First-principles data

RhGe4 (P3121) by r2SCAN meta-GGA => plasma frequency ω_p 2.4 eV, root mean square electron velocity on the Fermi surface 0.35 ×10⁶ m/s, spin-summed density of states at the Fermi energy 0.31 per eV per atom, electron-phonon coupling parameter λ_ep 0.59, transport EPC parameter 0.58, energy below which phonons contribute 50% of the transport coupling constant λ_tr 15 meV
bowieite (rhodium(III) sulfide) by r2SCAN meta-GGA (remark: without LO-TO splitting) => highest phonon wavenumber at q = 0 (without LO–TO splitting) 434 cm^-1
AlB2-type BaGa2 (P6/mmm) by r2SCAN meta-GGA => maximum phonon energy 25 meV
orthorhombic indium vanadate by r2SCAN meta-GGA => In root mean square displacement (1D RMSD) at 0 K 0.035 Å, V root mean square displacement (1D RMSD) at 0 K 0.038 Å, O root mean square displacement (1D RMSD) at 0 K 0.059 Å
HfTi₂S₆ (P3̄1m), absolute temperature 300 K by r2SCAN+rVV10 => cubic anharmonic force as a percentage of the harmonic force at classical thermal displacements 17, percent of heat-carrying phonon scattering due to four-phonon processes 12, off-diagonal contribution to lattice thermal conductivity in percent 6
Ca2ThSi8O20 (I422) by r2SCAN meta-GGA (remark: without LO-TO splitting) => highest phonon wavenumber at q = 0 (without LO–TO splitting) 1204 cm^-1
SrMgZnF₆ (P3̄1c) by r2SCAN meta-GGA => electron–LO-phonon coupling constant α_e 4.47, polaronic binding energy of a conduction electron 214 meV, polaronic electron mass 1.7 m_e, mean longitudinal optical phonon energy 45 meV
beta-silver iodide by r2SCAN+rVV10 and r2SCAN => frequency of the strongest IR mode 104 cm^-1, IR intensity of the most intense mode 45.6 km/mol, total IR intensity 69.9 km/mol, highest LO frequency of the IR-active modes 121 cm^-1 [lab value: zone-centre LO phonon = 124 cm⁻¹ (β, single crystal, 80 K, A1, Raman)]
W₂CoB₂ (Immm) by PBEsol + spin-orbit coupling => plasma frequency ω_p 4.1 eV, root mean square electron velocity on the Fermi surface 0.35 ×10⁶ m/s, logarithmic average phonon frequency ω_log 29 meV, root-mean-square phonon energy ħω_2 weighted by electron–phonon coupling 40 meV, product λ⟨ω²⟩ of electron-phonon coupling strength and mean-square phonon energy 500 meV², median phonon energy weighted by α²F(ω)/ω 25 meV
Fe₆Ga₂B (P6̄2m) by GGA-PBEsol => current-weighted electron mean free path at 300 K 9.0 nm, current polarization (j_maj − j_min)/(j_maj + j_min) 89 %
cubic cesium perchlorate by r2SCAN meta-GGA (remark: signs depend on the cell's orientation) => electrooptic constant r41 0.25 pm/V
La₃MoN₅ (I4/mcm), mobile holes (h⁺) by HSE06 + spin-orbit coupling => Seebeck coefficient α for a doping density of 1e+18/cm³ at 300 K 653 μV K⁻¹, Seebeck coefficient α for a doping density of 1e+19/cm³ at 300 K 456 μV K⁻¹, Seebeck coefficient α for a doping density of 1e+20/cm³ at 300 K 265 μV K⁻¹, Seebeck coefficient α for a doping density of 1e+21/cm³ at 300 K 98 μV K⁻¹
Li4TaNb3O12 (R3), electrons by r2SCAN + spin-orbit coupling => highest power factor normalised by the relaxation time at 300 K 25 ×10¹⁰ W/(m K² s), highest power factor normalised by the relaxation time at 600 K 38 ×10¹⁰ W/(m K² s), highest power factor normalised by the relaxation time at 900 K 40 ×10¹⁰ W/(m K² s)
CuMg₂O₃ (C2/m), absolute temperature 600 K by r2SCAN meta-GGA => median speed of the phonons responsible for heat conduction along the hardest heat-flow direction 2.8 km/s, median lifetime of phonons carrying heat along the worst-conducting direction 4.5 ps
Co3MnO8 (R-3m), at 600 K by r2SCAN+U+rVV10 => κ_lat (a axis) 71 W m-1 K-1, phonon thermal conductivity along b 71 W m-1 K-1, κ_lat (c axis) 2.1 W m-1 K-1
ordered BeSnAs₁.₅P₀.₅ (C2) by HSE06 + spin-orbit coupling => σ/τ (undoped, best-conducting axis, 600 K) 2.8e-05 ×10¹⁸ per Ω m s, σ/τ (undoped, best-conducting axis, 900 K) 0.0035 ×10¹⁸ per Ω m s, undoped electrical conductivity over relaxation time along the second principal axis at 600 K 2.6e-05 ×10¹⁸ per Ω m s, undoped electrical conductivity over relaxation time along the second principal axis at 900 K 0.0033 ×10¹⁸ per Ω m s, undoped conductivity-to-relaxation-time ratio in the third most conductive principal direction at 600 K 1e-05 ×10¹⁸ per Ω m s, undoped conductivity-to-relaxation-time ratio in the third most conductive principal direction at 900 K 0.0014 ×10¹⁸ per Ω m s
CaBi₂ (Cmcm) by PBEsol + spin-orbit coupling => bulk resistivity at room temperature 57.0 micro-ohm cm [lab value: resistivity = 47.34 μΩ cm (single crystal, 300 K, PPMS)]
GaSiSe (R3̄m), absolute temperature 300 K by r2SCAN+rVV10 => cutoff frequency for 50% of the phonon heat transport 63 cm^-1, cutoff frequency for 90% of the phonon heat transport 160 cm^-1
delta-Ni₂Al₃ by r2SCAN meta-GGA => percent change in lattice parameter a per 1% change in volume 0.34, relative change in cell parameter c (%) for a relative volume change of 1% 0.31
Sr₂InTaO₆ (Fm3̄m), n-type carriers by HSE06 + spin-orbit coupling => highest power factor normalised by the relaxation time at 300 K 17 ×10¹⁰ W/(m K² s), highest power factor normalised by the relaxation time at 600 K 37 ×10¹⁰ W/(m K² s), highest power factor normalised by the relaxation time at 900 K 47 ×10¹⁰ W/(m K² s)
NaScCl4 (Pbcn), electrons by r2SCAN + spin-orbit coupling (remark: The electrons are so heavy that they may hop rather than move in bands, which the calculation assumes) => Seebeck coefficient α for a doping density of 1e+18/cm³ at 300 K -774 μV K⁻¹, Seebeck coefficient α for a doping density of 1e+19/cm³ at 300 K -575 μV K⁻¹, Seebeck coefficient α for a doping density of 1e+20/cm³ at 300 K -377 μV K⁻¹, Seebeck coefficient α for a doping density of 1e+21/cm³ at 300 K -178 μV K⁻¹
Li₂BaSiS₄ (I4̄2m), absolute temperature 600 K by r2SCAN meta-GGA => cubic anharmonic force as a percentage of the harmonic force at classical thermal displacements 24, percent of heat-carrying phonon scattering due to four-phonon processes 12, off-diagonal contribution to lattice thermal conductivity in percent 13
CuGaTeS (Cc) by r2SCAN meta-GGA (remark: signs depend on the cell's orientation) => piezo coefficient d11 -1.3 pC/N, piezo coefficient d12 0.0 pC/N, piezo coefficient d13 0.2 pC/N, piezo coefficient d15 1.1 pC/N, piezo coefficient d24 -1.3 pC/N, piezo coefficient d26 1.9 pC/N
magnesium boron nitride (Mg₃BN₃) (P4/mmm) by r2SCAN meta-GGA => formation energy -0.99 eV atom⁻¹